Crystal, Space group, Method, Remark, Volume per atom [Å^3/atom], experimental value
Rb2HgGeSe4, I-4, DFT-PBEsol, -, 31.6, -
V3Ru4Zn, R-3m, DFT-PBEsol, -, 13.1, -
Nb2O5, P-1, PET-OMAD-S (machine-learned potential), -, 13.9, Nb2O5 (C2/c): volume 11.91 Å³/atom (diffraction)
CaInClBr2, Cmcm, hybrid DFT (HSE06), -, 32.3, -
MgBe2Te3, Cc, r2SCAN+D3(BJ), -, 25.5, -
SrW6S8, R-3, DFT (r2SCAN), doubtful: the cell's symmetry or starting geometry may have kept it from a lower structure, 19.3, -
CsCrSe2, R3m, DFT-PBEsol, -, 25.2, -
V5FeC2, Pmn21, DFT-PBEsol, -, 10.3, -
Rh2Pt, I4/mmm, MACE-MPA-0 (machine-learned potential), -, 14.6, -
A-type Lu2O3, P-3m1, DFT-PBEsol, -, 12.5, Lu2O3 (I213): volume 13.94 Å³/atom (diffraction)
YMn2PN, Cmcm, DFT-PBEsol, doubtful: it relaxed to a cell whose proportions differ from the given one's by over 8%, 12.3, -
Co2WGe2, Fmmm, DFT (r2SCAN), -, 13.3, -
InGa3AlP3As2, C222, hybrid DFT (HSE06), -, 22.3, -
Ca2In3, Fdd2, MACE-MPA-0 (machine-learned potential), -, 28.6, -
BeHg3S2Te2, Cm, DFT (r2SCAN), -, 27.3, -
Sc4RuZn, P4/mmm, r2SCAN+D3(BJ), -, 19.9, -
Pd5Ag2Au, Cmmm, EAM (force field), -, 15.4, -
Ta3Mo, Fm-3m, PET-OMAD-S (machine-learned potential), -, 16.9, -
HfWS4, P21, PET-OMat-S+D3(BJ) (machine-learned potential), -, 17.4, -
Y6LaSbO12, R-3, DFT-PBEsol, -, 15.2, -
Al2SnI6, R3, rev-vdW-DF2, -, 40.4, -
LaCu2Zn4, I4/mmm, MACE-MPA-0 (machine-learned potential), -, 16.7, -
Sc4PtCu2Al, R-3m, DFT (r2SCAN), -, 17.8, -
Sc2BiSe, C2/m, DFT (r2SCAN), -, 23.5, -